{"formula": "hexagonal Li2GeS3", "sg": "P61", "xc": "r²SCAN", "volume per atom [Å^3/atom]": 20.3}
{"formula": "monoclinic Ag2TeO3", "sg": "P21/c", "xc": "HSEsol", "volume per atom [Å^3/atom]": 15.0, "measured": "volume = 15.13 Å³/atom (diffraction)"}
{"formula": "La2PdCu5", "sg": "P21/m", "xc": "r²SCAN", "volume per atom [Å^3/atom]": 17.9}
{"formula": "Cu4ZnGe2S7", "sg": "Cc", "xc": "r²SCAN", "volume per atom [Å^3/atom]": 18.4}